Computed values

compound  space group  case  functional  remark  result  experiment
Bi3AlO6  R3, rhombohedral  -  DFT (PBE)  -  mean electron mass 1.56 electron masses  -
SnMoS4  P-6m2  -  DFT (PBE)  doubtful: it includes the strain energy of another functional's geometry  energy of formation -0.4 eV per atom  -
SiGe  C2/m, monoclinic  under biaxial strain of -0.75% in the (100) plane  GLLB-SC  -  hole mass (harmonic mean over directions) 0.152 m_e  -
Zn3Ga2O6  R3m  -1% biaxial strain in the (0001) plane  DFT (PBE)  -  strain normal to the (0001) plane 0.751 %  -
Cr2CoGa  Fm-3m, cubic  -  optB86b-vdW  -  energy of formation 0.2 eV per atom  -
Cs2MnS2  Ibam, orthorhombic  -  DFT-LDA  -  energy of formation -0.9 eV per atom  -
AgPbSn  Fmmm, orthorhombic  -  r2SCAN+rVV10  -  density of states within about 0.2 eV of the Fermi level 0.383 states/eV per atom  -
TiW  Cmmm, orthorhombic  (001) plane strained biaxially by +2%, remaining dimensions unchanged  revPBE  without LO-TO splitting  top optical phonon 205 cm⁻¹  -
delafossite copper indium oxide  R-3m, rhombohedral  under biaxial strain of -2% in the (0001) plane  DFT (PBEsol)  -  volume 13 Å³ per atom  unstrained CuInO2 (R-3m): volume 13.60 Å³/atom (diffraction)
Co2PdNi4  R-3m, rhombohedral  (0001) plane strained biaxially by +2.4%, remaining dimensions unchanged  DFT (PBE)  -  computed band gap 0.0 eV  -
In5AlN6  Cm, monoclinic  -  GFN1-xTB (tight binding)  -  volume 16 Å³ per atom  -
Fe3Ni2  C2/m, monoclinic  -0.75% axial strain in the [001] direction  DFT (PBE)  -  density of states within about 0.2 eV of the Fermi level 0.978 states/eV per atom; spin polarisation near the Fermi level -60.06 %; largest spin moment on one atom 2.508 μB  unstrained Fe0.6Ni0.4 (alloy, Fm-3m): ordered moment 2.44 μB (polycrystal, for Fe, 298 K, disordered, neutron scattering)
Co2Ni3Cu3  P4mm, tetragonal  under biaxial strain of +1% in the (110) plane  DFT (PBEsol)  -  strain normal to the (110) plane -1.360 %  -
TiMoSi4  F222, orthorhombic  +4.5% axial strain in the [001] direction  WC  -  density of states within about 0.2 eV of the Fermi level 0.390 states/eV per atom  -
GeSiC2  P3m1  +2% biaxial strain in the (0001) plane  DFT-LDA  -  energy relative to the unstrained cell 14.55 meV/atom; mean in-plane stress, positive in tension 10.16 GPa  -
InGaO3  R-3, rhombohedral  -2.4% axial strain in the [1-100] direction  DFT (PBEsol)  -  energy relative to the unstrained cell 4.371 meV/atom; uniaxial stress, positive in tension -5.168 GPa  -
MnGeO4  Cmmm  on the lattice of MnSnO4  r2SCAN meta-GGA  -  largest spin moment on one atom 2.907 μB  -
YSc4N5  Immm  -3% biaxial strain in the (100) plane  PET-MAD-S 1.6 (machine-learned potential)  -  volume 11 Å³ per atom  -
4H-Si  P63/mmc  -  DFT (PBE)  -  volume 20 Å³ per atom  Si (Fd-3m): volume 20.02 Å³/atom (diffraction)
Ga8P7As  Cm  -  DFT (PBEsol)  -  energy of formation -0.3 eV per atom  -
BiRuO3  R3c, rhombohedral  under biaxial strain of -3.6% in the (0001) plane  r2SCAN meta-GGA  -  density of states within about 0.2 eV of the Fermi level 0.680 states/eV per atom; energy relative to the unstrained cell 22.19 meV/atom; mean in-plane stress, positive in tension -6.668 GPa  -
InGaN2  P3m1, trigonal  under uniaxial strain of +1.5% in the [1-100] direction, other dimensions fixed  DFT (PBEsol)  -  lowest optical phonon at the zone centre (negative if imaginary) 106.3 cm⁻¹  -
Ge2Ga2Te5  P-3m1  -  rVV10  -  density 5.961 g/cm³; mean distance to the nearest neighbour 2.884 Å; lattice constant a 4.198 Å; lattice constant c 16.84 Å; mean distance from the Ga site to its 6 nearest neighbours 2.979 Å  -
In4Te3S  Cmmm, orthorhombic  -  DFT (PBE)  doubtful: the gap is so narrow that the bands may be crossed or inverted  computed band gap 0.1 eV  -
tin(II) oxide (SnO)  P6_3mc, hexagonal  -  rVV10  -  density 5.413 g/cm³; mean distance to the nearest neighbour 2.241 Å; lattice constant a 4.140 Å; lattice constant c 5.569 Å; shortest distance from Sn to another atom 2.241 Å  SnO (tetragonal, PbO (red) type, P4/nmm): density 6.25 g/cm³
Sn3CGe2  Cm, monoclinic  -  PET-MAD-S 1.6 (machine-learned potential)  -  shear modulus (Hill average) 33.51 GPa; Young's modulus (Hill average) 85.84 GPa  -
PbSrHf2O6  Fm-3m, cubic  -  DFT (PBEsol)  without LO-TO splitting  top optical phonon 868 cm⁻¹  -
lead metastannate (PbSnO3)  P4/mbm, tetragonal  -  revPBE  -  computed band gap 1.5 eV  PbSnO3 (Fd-3m): band gap 2.8 eV (powder, UV-vis diffuse reflectance)
Ti3Co3Ge2Si  P-6  -  DFT (PBEsol)  -  lattice constant a 6.033 Å; lattice constant c 3.726 Å; density 6.982 g/cm³; mean distance to the nearest neighbour 2.397 Å  -
Ba2ZrTiO6  Pmm2, orthorhombic  -  DFT (PBEsol)  -  mean electron mass 0.71 electron masses  -
2H-tungsten(IV) telluride  -  -  DFT-LDA  -  volume 24 Å³ per atom  -
In2S3  R-3c  +1.6% biaxial strain in the (0001) plane  BLYP  -  volume 25 Å³ per atom  unstrained In2S3 (R-3c): volume 21.83 Å³/atom (diffraction)